Computed values

Compound, Symmetry, System, Functional, Volume [Å3/atom], experiment
IrRuFe, Amm2, -, r2SCAN meta-GGA, 13.3, -
SnTi3, Cmcm, spin-paired calculation, DFT (PBE), 18.0, -
LaCl2F, C2/c, spin-paired calculation, r2SCAN meta-GGA, 24.1, -
NiCdF4, P21/c, -, r2SCAN+U, 12.9, -
ThBiYO6, Imm2, -, r2SCAN meta-GGA, 13.3, -
CdNaAs, Pnma, -, DFT (PBE), 23.4, volume 22.71 Å³/atom (diffraction)
beryllium aluminium oxide (BeAl2O4), P63mc, -, PBE0, 8.1, BeAl2O4 (Pnma): volume 8.14 Å³/atom (diffraction)
Pt2CuLiO6, Cm, -, r2SCAN meta-GGA, 14.6, -
TiYSeS, P63mc, -, DFT (PBE), 19.4, -
TlAuO, I-4m2, -, r2SCAN+rVV10, 20.6, -
plumbous fluoride (PbF2), Cmcm, -, DFT (PBE), 17.6, PbF2 (Fm-3m): volume 18.02 Å³/atom (diffraction)
dithallium selenide (Tl2Se), P31m, -, r2SCAN+rVV10, 30.8, -
Li2FeTe2, Ibam, -, r2SCAN+rVV10, 22.5, -
rubidium copper trichloride (RbCuCl3), Pbcn, -, r2SCAN meta-GGA, 25.9, volume 25.63 Å³/atom (diffraction)
Fr3SnBr5, P63/mcm, -, r2SCAN+rVV10, 40.7, -
Ac3Fr2SbPo4, R-3m, -, r2SCAN+rVV10, 46.8, -
PrMg3Te4, P3m1, -, r2SCAN meta-GGA, 33.7, -
CsVBr3, P63/mmc, -, r2SCAN+U, 32.5, volume 31.36 Å³/atom (diffraction)
SnPtTa, F-43m, -, DFT (PBE), 20.8, -
CoTe2O5, P-421m, -, r2SCAN+U, 17.7, -
Ag2KF4, I4/mmm, -, r2SCAN meta-GGA, 16.9, -
Cu3PSeS3, Pc, -, r2SCAN+rVV10, 17.7, -
Mn2MgF6, C2/m, -, DFT (PBE), 12.8, -
B2 MgSc, -, -, DFT (PBE), 23.3, -
kotulskite (palladium monotelluride), -, -, DFT (PBE), 22.1, volume 21.17 Å³/atom (diffraction)
Al6Co3Ce, Cmcm, -, r2SCAN meta-GGA, 15.3, -
Co5Ga3, Cmmm, -, r2SCAN meta-GGA, 11.6, -
AlBaSiH, P-3m1, -, r2SCAN meta-GGA, 21.4, -
TaU2N3, P63/mmc, -, r2SCAN meta-GGA, 13.1, -
In2Ba, P63/mmc, -, r2SCAN meta-GGA, 33.2, -
BaZnPF, P4/nmm, -, r2SCAN meta-GGA, 20.4, "volume 20.42 Å³/atom (293 K, diffraction)"
Al2YSi2, P-3m1, -, DFT (PBE), 20.1, volume 20.06 Å³/atom (diffraction)